C5 Ge4 Si1 (space group #8), +1.5% uniaxial strain along [010] by r2SCAN meta-GGA (remark: doubtful) => density of states within about 0.2 eV of the Fermi energy 0.075 states/eV per atom
Ge4 Hf1 Pd2 Ti1 (space group #99) by HISS => calculated band gap Eg 0.00 eV
La2LuSn2 (space group Immm) by HSE06 hybrid DFT => density of states within about 0.2 eV of the Fermi energy 0.608 states/eV per atom, G_VRH 39.24 GPa, VRH Young's modulus 95.92 GPa, Poisson's ratio (Voigt–Reuss–Hill average) 0.222, polycrystalline longitudinal sound velocity 3.901 km s⁻¹, polycrystalline transverse sound velocity 2.331 km s⁻¹
Sc2AlNbO7 (space group C2/m), C2/m order with 0% unlike pairs by r2SCAN meta-GGA => ρ 3.658 g/cc, average nearest-neighbor distance 1.852 angstrom, cell length a 10.99 angstrom, cell length b 8.721 angstrom, c-axis lattice parameter 6.678 angstrom, interaxial angle β in the conventional cell 114.2 degrees
Ba1 I1 Sb1 Sr1 (space group #160) by r²SCAN+rVV10+SOC => harmonic mean of the directional hole effective masses 0.564 m₀
As3 I2 Na1 O4 (space group #38) by MACE-MPA-0 (machine-learned potential) => V/N 19.1 Å³ per atom
Au1 Sn1 Zr6 (space group #200) by HSE06 hybrid DFT (remark: doubtful: it includes the strain energy of another functional's geometry) => E_f -0.38 eV atom⁻¹
Ge4 Si1 Sn5 (space group #8) by TPSS => density of states within about 0.2 eV of the Fermi energy 0.027 states/eV per atom
R-phase NiTi (space group #147), -0.5% uniaxial strain along [0001] by r2SCAN meta-GGA => average Poisson strain 0.202 %
CsSrBr3 (space group P4/mbm) by r2SCAN meta-GGA => strong-absorption onset (α = 10 μm⁻¹) 5.995 eV, R(589 nm) 7.185 %, refractive index n (λ = 589 nm) 1.732, imaginary part of the refractive index at 589 nm 0.000, refractive index n (λ = 193 nm) 2.550, imaginary part of the refractive index at 193 nm 0.507
Ag8 In3 Sb1 (space group #160) by PET-MAD-S 1.6 (machine-learned potential) (remark: without LO-TO splitting) => top zone-centre optical mode 227 cm-1
C1 Ca1 Rh1 (space group #131) by SevenNet-l3i5 (machine-learned potential) (remark: doubtful: it relaxed to a cell whose proportions differ from the given one's by over 8%) => lowest zone-centre optic mode frequency (negative when imaginary) -49.80 cm-1
Hf1 O4 Si1 (space group #65) by r2SCAN meta-GGA => compression modulus 272 GPa
Cr2 Ta3 (space group #139), +3.6% biaxial strain in the (001) plane by BEEF-vdW => V/N 16.2 Å³ per atom
MgZn2O3 (space group P-3m1) by HSE06 hybrid DFT => calculated band gap Eg 3.32 eV [lab value: MgZn2O3 (alloy, P63mc): band gap = 3.99 eV (film, optical transmission)]
Co1 Ni2 Se4 (space group #12), -0.5% biaxial strain in the (010) plane by DFT (PBEsol) => density of states within about 0.2 eV of the Fermi energy 0.634 states/eV per atom, strain energy 0.451 meV/atom, average in-plane normal stress (+ tensile, − compressive) -0.864 GPa
γ-InSe (space group R3m), +1.2% biaxial strain in the (10-10) plane by HSE06+D3 => calculated Eg^dir 1.232 eV, strain energy 1.150 meV/atom, average in-plane normal stress (+ tensile, − compressive) 0.522 GPa [lab value: unstrained InSe (rhombohedral, R3m): smallest direct gap = 1.35 eV]
Al1 La1 Mn1 (space group #74) by DFT (PBEsol) => V/N 20.1 Å³ per atom
CrRu2MgZn (space group Pmmn), +2.25% biaxial strain in the (100) plane, other dimensions held by r²SCAN+SOC => density of states within about 0.4 eV of the Fermi energy 0.695 states/eV per atom
Bi5 In1 Sr2 (space group #139), started as Fmmm by r2SCAN meta-GGA => V/N 31.9 Å³ per atom
C1 Cr2 In1 (space group #194) by DFT (PBEsol) => V/N 12.3 Å³ per atom
Bi1 S2 (space group #12), at 2 GPa by DFT (PBEsol) => harmonic mean of the directional hole effective masses 0.301 m₀
Ca1 Ni1 Si2 (space group #65) by DFT (PBEsol) => V/N 16.4 Å³ per atom
Hf1 In2 Pt12 Zr1 (space group #139), +1.5% biaxial strain in the (110) plane by HSE06 hybrid DFT => density of states within about 0.4 eV of the Fermi energy 0.398 states/eV per atom, strain energy 5.388 meV/atom, average in-plane normal stress (+ tensile, − compressive) 3.244 GPa
Cs2 F6 Rh1 Tl1 (space group #225) by HSE06 hybrid DFT => calculated band gap Eg 4.36 eV
Au5CoNi2 (space group I4/mmm) by PET-OMat-S (machine-learned potential) (remark: without LO-TO splitting) => top zone-centre optical mode 201 cm-1
In5 Ru1 Y1 (space group #123) by PET-OMat-S (machine-learned potential) => elastic tensor component C44 35.31 GPa, Poisson's ratio (Voigt–Reuss–Hill average) 0.301, polycrystalline longitudinal sound velocity 3.869 km s⁻¹, polycrystalline transverse sound velocity 2.066 km s⁻¹, Debye temperature derived from elastic moduli 239.9 K
K2OsBr6 (space group Fm-3m), +2% uniaxial strain along [111], other dimensions held by r2SCAN meta-GGA => average nearest-neighbor distance 2.752 angstrom, distance from osmium to the closest atom in its first coordination shell 2.493 angstrom, first-shell Os bond distance (max.) 2.493 angstrom
C1 V2 (space group #60) by HSE06 hybrid DFT => calculated band gap Eg 0.00 eV [lab value: VC0.5 (alloy, orthorhombic, Pbcn): band gap = 0 eV (a metal, no gap)]
In1 Mg1 Ni1 Pd1 (space group #216) by PET-OMat-S (machine-learned potential) => V/N 16.0 Å³ per atom
Al3 As2 Ga1 P2 (space group #6) by r2SCAN meta-GGA => E_f -0.63 eV atom⁻¹
Mg3YTe4 (space group Cmmm) by PET-OMAD-S (machine-learned potential) => G_VRH 31.68 GPa, VRH Young's modulus 78.78 GPa, Poisson's ratio (Voigt–Reuss–Hill average) 0.243, polycrystalline longitudinal sound velocity 4.223 km s⁻¹, polycrystalline transverse sound velocity 2.460 km s⁻¹, Debye temperature derived from elastic moduli 272.0 K